Simulation summary

PBE+D3(BJ) predicts that a sheet of WMo2S6 [Cm] (2 layers) has a computed smallest direct gap of 1.541 eV.

SCAN predicts that ScAlO3 [R32] has a computed widest gap near the Fermi level of 4.923 eV and a computed gap between filled and empty levels of 4.923 eV.

r²SCAN predicts that cubic ordered AlSb0.25As0.75 [P-43m, #215] has a lattice constant a of 5.805 Å, a density of 3.858 g/cm³, a mean distance to the nearest neighbour of 2.499 Å and a mean distance from Al to its 4 nearest neighbours of 2.515 Å.

GGA-PBEsol predicts that As on the Si site in tetragonal Pt2Si (1 out of 8) has a substitution energy of 2.03 eV.

GGA-PBEsol gives CeCoSn [P4/nmm] a lattice constant a of 4.413 Å and a lattice constant c of 6.643 Å.

GGA-PBEsol predicts that rhombohedral MnFeTi2O6 [R3, #146] has a density of states within about 0.4 eV of the Fermi level of 0.379 states/eV per atom, a spin polarisation near the Fermi level of 73.19 % and a largest spin moment on one atom of 3.535 μB.

Experimentally, BaFe2Al9 (P6/mmm) has a = 8.04 Å. r²SCAN gives BaFe2Al9 [P6/mmm] a lattice constant a of 7.933 Å and a lattice constant c of 3.945 Å.

GGA-PBE predicts that Na2TaNbO6 [C2] (remark: doubtful) has a mean electron mass of 2.50 electron masses.

PBE+D3(BJ) predicts that a sheet of HfSnS4 [C2/m] (1 layer) has an ionization potential of 6.55 eV.

As measured, TiCu (P4/nmm) has a volume of 14.22 Å³/atom (diffraction). r²SCAN gives B11 TiCu a volume of 14.1 Å³ per atom.

r²SCAN predicts that P on the C site in trigonal Hf2TiCN2 [P3m1, #156] (1 out of 4) has a substitution energy of 1.50 eV.

rev-vdW-DF2 gives a neutral W interstitial in Nb2WMoSe8 [Pmm2] (24-atom cell, from the pure elements) a defect formation energy of 1.97 eV.

LAK gives HfTa3C4 [Pm-3m] a density of states within about 0.4 eV of the Fermi level of 0.307 states/eV per atom.

GGA-PBE gives rhombohedral ScGa3O6 [R3, #146] a lattice constant a of 5.142 Å and a lattice constant c of 13.86 Å.

r²SCAN predicts that an isolated sheet of tetragonal SnCuO2 [P4mm, #99] (layer count 2) (remark: doubtful: it includes the strain energy of another functional's geometry) has a cleavage energy of 0.01 J/m².

r2SCAN+rVV10 predicts that spinel CdAl2S4 has a shear modulus (Hill average) of 35.95 GPa, a Young's modulus (Hill average) of 95.29 GPa, an elastic constant C11 of 114.7 GPa, an elastic constant C12 of 79.20 GPa, an elastic constant C44 of 57.40 GPa and a Poisson's ratio (Hill average) of 0.326.

HSE predicts that the (11-20) facet of trigonal InGa2PAs2 [P3m1, #156] (4.0 Å thick layer) has an ionization potential of 5.73 eV.

GGA-PBEsol gives the (100) facet of tetragonal TlGaTe2 [I4/mcm, #140] (12.5 Å thick layer) an electron affinity of 4.62 eV.

GGA-PBEsol predicts that a neutral Li monovacancy in rhombohedral NaLiTaNbO6 [R3, #146] (supercell size: 40 atoms) has a mean outward shift of the defect site's first shell of neighbours of 0.091 Å and a largest shift of a host atom of 0.140 Å.

r²SCAN predicts that an isolated sheet of MnNiCl4 has a largest spin moment on one atom of 4.399 μB.

r2SCAN+D3(BJ) predicts that trigonal TiSn2S3Se3 [P3m1, #156] has a lattice constant a of 3.656 Å and a lattice constant c of 18.06 Å.

GGA-PBEsol gives the (100) facet of orthorhombic Ni3Fe [Pmmn, #59] (8.0 Å thick layer) a net moment of 1.17 μB per atom.

GGA-PBE gives orthorhombic Co3Cu2AgSn2 [Pmm2, #25] a computed band gap of 0.00 eV.

HSE predicts that rhombohedral CuCdSn2O6 [R3, #146] has a net moment of 0.10 μB per atom.